DFT results

okayamalite (Ca2SiB2O7); r2SCAN+U ΔSCF, scaled to measurement; estimated energy of Ce³⁺'s lowest 4f-5d absorption 3.50 eV
double perovskite Ba2LuSbO6; r2SCAN+U ΔSCF, scaled to measurement; estimated energy of Ce³⁺'s lowest 4f-5d absorption 3.19 eV
Cs3Sr2F7 (I4/mmm); PBEsol ΔSCF, scaled to measurement; estimated energy of Ce³⁺'s lowest 4f-5d absorption 4.11 eV
scheelite-type BaWO4; r2SCAN+U ΔSCF, scaled to measurement; estimated energy of Ce³⁺'s lowest 4f-5d absorption 3.92 eV